Calculated properties

DFT-PBEsol run on monoclinic AlAs5GaIn3 (space group #8), neutral In-on-As antisite defect (next to 3 Al and 1 In), 30-site supercell, all Δμ = 0 relative to the elemental phases (remark: doubtful) finished: energy of formation = 2.5 eV
DFT-PBEsol run on cubic zinc telluride, (1 1 0) slab, t_film = 4.3 Å finished: ionisation energy = 5.4 eV; vs experimental value: ionisation energy 5.75 eV ((110) face)
HSE06@PBE run on monoclinic HZO (HfZrO4) (space group #7), (0 1 0) slab, t_film = 5.0 Å finished: conduction band minimum below the vacuum level = 3.1 eV
DFT-PBE run on TaNbGa6 (space group Cmme), (110) surface, 6.9 Å film finished: theoretical band gap Eg = 0.0 eV
RPBE run on BaSrSi4 (space group P-3m1), Ni substituting for Si (site 1 of 2), 1 in 16 finished: electronic DOS in a window of about ±0.4 eV centered on the Fermi energy = 0.373 states/eV per atom
DFT-PBE run on tetragonal N2ScY (space group #123), (1 1 0) slab, t_film = 11.8 Å finished: γ_surf = 0.9 J/m²
r2SCAN+rVV10 run on B20 nickel monosilicide (space group #198), (0 0 1) slab, t_film = 11.2 Å finished: WF = 4.8 eV; vs experimental value: NiSi (Pnma): work function 4.7 eV
DFT-PBEsol run on cubic OSSn (space group #198) finished: a = 5.725 Å, mass per unit volume = 5.904 g/cc, average nearest-neighbor distance ⟨dNN⟩ = 2.295 Å, smallest interatomic separation = 2.114 Å; vs experimental value: OSSn (phase not stated): density 5.31 g/cm³ (experimental, not X-ray)
rev-vdW-DF2 run on orthorhombic MoO6W (space group #38) finished: formation energy per atom = -2.1 eV atom⁻¹
PBE+D3(BJ) run on triclinic Bi2MnSe2Te2 (space group #1), S-on-Se substitution (next to 3 Bi), 1 out of 8 finished: total spin moment per cell = 0.000 Bohr magnetons, highest spin moment of any atom = 4.149 Bohr magnetons
SevenNet-l3i5 (machine-learned potential) run on trigonal MgO2Zn (space group #156), neutral O vacancy (next to 4 Zn), 32-site supercell, all Δμ = 0 relative to the elemental phases finished: energy of formation = 4.2 eV
LAK run on monoclinic Ga3In5P4Sb4 (space group #6) (remark: doubtful: it includes the strain energy of another functional's geometry) finished: formation energy per atom = -0.3 eV atom⁻¹
DFT-PBEsol run on Pb2SeTe (space group Pmc21), (110) surface, 6.3 Å film finished: ionisation energy = 4.5 eV
DFT-PBEsol run on monoclinic GeO4Si (space group #7), (0 1 0) slab, t_film = 15.3 Å finished: conduction band minimum below the vacuum level = 5.1 eV
DFT-PBE run on beta-gallium oxide (space group #12) finished: formation energy per atom = -1.8 eV atom⁻¹; vs experimental value: formation enthalpy -1080 kJ/mol (298 K)
DFT-PBE run on AlCl3, Si substituting for Al in a sheet, 1 in 8 finished: substitution energy E_sub = 3.5 eV
DFT (LDA) run on hexagonal AgAuBa2Bi2 (space group #187), neutral Bi-on-Au antisite defect, calculated in a cell of 24 atoms finished: average outward displacement of the defect's nearest neighbors = 0.230 Å, largest displacement of a host atom = 0.230 Å
AM05 run on dhcp cobalt finished: magnetic moment = 1.6 μ_B/atom; vs experimental value: Co (fcc, Fm-3m): saturation moment per atom 1.7 μB (bulk phase value)
PBE+D3(BJ) run on hexagonal indium monotelluride (InTe) (space group #194), free-standing 2D crystal, number of layers: 1 finished: conduction band minimum below the vacuum level = 3.8 eV
PET-OMat-S (machine-learned potential) run on trigonal magnesium germanium nitride (MgGeN2) (space group #156), (11-20) slab, t_film = 8.0 Å finished: γ_surf = 1.1 J/m²
MACE-MPA-0 (machine-learned potential) run on In2Ga2PAs2Sb (space group Pm) finished: longitudinal sound velocity vl (polycrystalline) = 4.109 km/s, shear sound speed (polycrystalline) = 2.194 km/s, Debye characteristic temperature from elastic data = 242.0 K
DFT-PBEsol run on trigonal C3NbTaTi (space group #156) finished: a = 3.115 Å, unit-cell edge length c = 7.604 Å
DFT-PBE run on MgLu2 (space group R32) finished: electronic DOS in a window of about ±0.4 eV centered on the Fermi energy = 1.290 states/eV per atom
DFT-PBEsol run on zinc blende gadolinium monoxide finished: electronic DOS in a window of about ±0.4 eV centered on the Fermi energy = 1.881 states/eV per atom, spin polarization P close to the Fermi level = -63.64 %, highest spin moment of any atom = 6.796 Bohr magnetons